Simulation summary

## AlGaScN₃ [I4mm, no. 107], at 5 GPa
HSE06 results
calculated direct band gap: 1.956 eV

## Si2GeSn [R-3m]
HSE06 results
heat of formation: 0.1 eV per atom

## AlAuNb [P-6m2, no. 187], on the lattice of HfAuAl
HSE06 results
density of states N(E) averaged over approximately EF ± 0.2 eV: 0.373 states/eV per atom
Fermi velocity averaged over the Fermi surface: 3.662 10⁵ m/s

## ZrHf₃Se₅Te₃ [P3m1, no. 156]
MS2 results
density of states N(E) averaged over approximately EF ± 0.4 eV: 0.223 states/eV per atom

## Mg₃STe₂ [P-3m1, no. 164], +2% biaxial strain in the (10-10) plane
PBEsol results
remark: without LO-TO splitting
highest optical phonon frequency at Γ: 296 1/cm

## Ti₂MgO₅ [Pmmn, no. 59]
WC results
heat of formation: -3.1 eV per atom
experiment: Ti2MgO5 (Cmcm): formation enthalpy = -2509 kJ/mol (298 K, NIST-JANAF thermochemical tables)

## Ta₂HfSnS₈ [P2/m, no. 10]
HSE06+D3(BJ) results
density of states N(E) averaged over approximately EF ± 0.4 eV: 0.285 states/eV per atom

## Sb₂Te₂Se [Immm, no. 71]
r²SCAN+SOC results
heat of formation: -0.1 eV per atom

## B19 IrMo [Pmma, no. 51]
SOGGA11 results
calculated energy band gap: 0.0 eV
experiment: band gap = 0 eV (a metal, no gap)

## VTaTi₂C₂ [Cm, no. 8]
HSE06 results
density of states N(E) averaged over approximately EF ± 0.2 eV: 0.494 states/eV per atom

## BiSb [R3m, no. 160]
optB86b-vdW results
atomic volume: 33 Å³ per atom

## Ru2C [Pnnm]
PBEsol results
atomic volume: 11 Å³ per atom